First-principles data

| Formula | Space group | Case | experiment | Theory | Theoretical minimum direct band gap [eV] |
|---|---|---|---|---|---|
| Mg2HgZnS4 | Cm | - | - | DFT (PBEsol) | 1.517 |
| Sc2GaAlO6 | R3 | - | - | HSE03 | 5.981 |
| rhombohedral SrTiO3 | R3m, rhombohedral | - | SrTiO3 (cubic perovskite, Pm-3m): smallest direct gap 3.77 eV (single crystal, 300 K, spectroscopic ellipsometry) | PBE+U | 2.616 |
| cubic Ti4PdPt3Sn4 | P-43m, cubic | - | - | PBE0 | 1.798 |
| orthorhombic Li4SnS3O | Cmc2_1, orthorhombic | - | - | DFT-LDA | 1.547 |
| GaBP2 | P-4m2 | - | - | B3LYP | 2.149 |
| cubic perovskite AlBiO3 | Pm-3m | - | - | HSE06 hybrid DFT | 2.934 |
| rhombohedral GeC | R-3m, rhombohedral | at 1.5 GPa | - | DFT-LDA | 0.866 |
| rhombohedral Ca2NI | R-3m, rhombohedral | -1% uniaxial strain along [11-20] | - | r²SCAN+D4 | 2.763 |
| monoclinic In2Al2PAs3 | Cm, monoclinic | -0.8% uniaxial strain along [010] | - | GLLB-SC | 1.743 |
| tetragonal KScSn2O6 | P4/mmm, tetragonal | - | - | r2SCAN meta-GGA | 2.796 |
| W2S3Se | Cm | at 1 GPa | - | GFN1-xTB (tight binding) | 1.932 |